Calculated properties

With r2SCAN+D3(BJ), we obtain for InAsS3 in Cmc21 a calculated band gap of 1.13 eV.
With DFT (PBEsol), we obtain for MgCdZn2S4 in Cm an ε(0) of 8.6.
With DFT (r2SCAN), we obtain for NiPtH6 in R-3 a frequency of the lowest Γ-point optical mode (negative values denote imaginary frequencies) of 160.2 cm-1.
Calculations on ordered CaAl0.5Ga0.5SbO5 in C2 with EV93 yield a mean high-frequency relative permittivity of 3.389 and a long-wavelength refractive index n∞ averaged over polarisation directions of 1.841.
With DFT (PBEsol), we obtain for Rb2GaF5 in P4/mmm a me* of 0.57 m0.
Calculations on CuSn2 in Fm-3m with LDA+SOC yield a formation energy from the elements of 0.00 eV per atom.
With OFR2, we obtain for Fr2LuAgI3Br3 in Fmm2 a formation energy from the elements of -1.62 eV per atom.
With WC, we obtain for Sc6TaSbO2 in Fm-3m a density of states N(E) averaged over approximately EF ± 0.2 eV of 1.211 states/eV per atom.
Calculations on CsRb2KAu2Bi2 in Pm with DFT (PBEsol) yield a calculated band gap of 0.76 eV.
With r2SCAN+SOC, we obtain for Pd4AuSn in C2/m (+1.5% uniaxial strain along [001]) a volume of 16.1 A^3/atom.
Calculations on CdSnBiSb in Cm with DFT (r2SCAN) yield an a-axis lattice constant of 8.175 angstrom, a lattice parameter b of 4.732 angstrom, a c of 8.091 angstrom, a D_calc of 6.330 g/cm³, an average nearest-neighbor distance of 2.852 angstrom and an average bond length from Bi to its 4 closest atoms of 2.834 angstrom.
When unstrained RbBrF6 (R-3) is measured, the highest zone-centre phonon is 564 cm⁻¹ (powder, Raman spectroscopy at room temperature). Calculations on RbBrF6 in R-3m (+3% biaxial strain in the (10-10) plane, other dimensions held) with PET-OMat-S (machine-learned potential) (remark: without LO-TO splitting) yield a highest Γ-point phonon frequency of 532 cm-1.
With PBEsol+D3(BJ), we obtain for AlN in P63/mmc (remark: doubtful: it includes the strain energy of another functional's geometry) a ΔE relative to the WZ phase of 220.7 meV atom⁻¹.
Calculations on Sc4In2O in I4/mmm with DFT-LDA yield a density of states N(E) averaged over approximately EF ± 0.2 eV of 0.597 states/eV per atom.
Calculations on MgCdZn2TeS3 in Cm with DFT (PBEsol) yield a B0 of 60 GPa.
Calculations on Pb3HgS2Se2 in R3m with DFT (PBEsol) yield a frequency of the lowest Γ-point optical mode (negative values denote imaginary frequencies) of 38.16 cm-1.
Calculations on La2TeSeCl2 in Pmm2 with r2SCAN-L yield a calculated band gap of 2.33 eV.
With DFT (PBEsol), we obtain for Ge4S7O in P1 a mean high-frequency relative permittivity of 6.130 and a long-wavelength refractive index n∞ averaged over polarisation directions of 2.476.
Calculations on CdGa2SiO6 in R3 with hybrid DFT (HSE06) yield a formation energy from the elements of -1.95 eV per atom.
With DFT (PBEsol), we obtain for LuSbO4 in P2/c a frequency of the lowest Γ-point optical mode (negative values denote imaginary frequencies) of 90.74 cm-1, a mean high-frequency relative permittivity of 4.474 and a long-wavelength refractive index n∞ averaged over polarisation directions of 2.115.
Calculations on Zr3S4Te2 in P3m1 with DFT-LDA (remark: doubtful: it includes the strain energy of another functional's geometry) yield a formation energy from the elements of -1.40 eV per atom.
With DFT (r2SCAN), we obtain for Hf2CrN in P63/mmc (remark: not the ground state) a density of states N(E) averaged over approximately EF ± 0.2 eV of 0.580 states/eV per atom, a spin polarization P close to the Fermi level of 22.92 % and a maximum local spin moment of 3.082 μ_B.
Calculations on YZnGa2 in P4/mmm with WC yield a density of states N(E) averaged over approximately EF ± 0.2 eV of 0.292 states/eV per atom and an average vF of 8.405 10⁵ m/s.
With DFT-LDA, we obtain for LiSrAs in P-6m2 a B0 of 45 GPa.
With SevenNet-l3i5 (machine-learned potential), we obtain for Ta3Nb2Bi in Cmmm (remark: doubtful: it relaxed to a cell whose proportions differ from the given one's by over 8%) a B0 of 172 GPa.
With r2SCAN+rVV10, we obtain for GeO in P4/nmm a volume of 14.1 A^3/atom.
Calculations on YScCu2O2Te2 in P4mm with DFT (PBEsol) yield a volume of 17.2 A^3/atom.
Calculations on ordered Mg0.4Cd0.6Se0.4S0.6 in Cm with SCAN+rVV10 yield a mh* (harmonic average over directions) of 0.482 m0.
With MACE-MPA-0 (machine-learned potential), we obtain for YZnPO in P4/nmm a formation energy from the elements of -1.88 eV per atom.
Calculations on epsilon-Bi2O3 in Pccn (-3% biaxial strain in the (100) plane) with DFT (r2SCAN) yield a strain energy of 10.14 meV atom⁻¹ and a half-trace of the in-plane stress tensor (compression negative) of -3.087 GPa.
Calculations on Y6InBiC2 in Fm-3m with DFT (PBEsol) yield a density of states N(E) averaged over approximately EF ± 0.4 eV of 0.436 states/eV per atom, a polycrystalline shear modulus in the Voigt-Reuss-Hill approximation of 63.22 GPa, a modulus of elasticity (Hill average) of 152.0 GPa, a second-order elastic constant C11 of 185.1 GPa, a second-order elastic constant C12 of 34.88 GPa and a second-order elastic constant C44 of 56.35 GPa.
Calculations on CaMg2Ga2N4 in Cm with DFT (PBEsol) (remark: without LO-TO splitting) yield a highest Γ-point phonon frequency of 732 cm-1.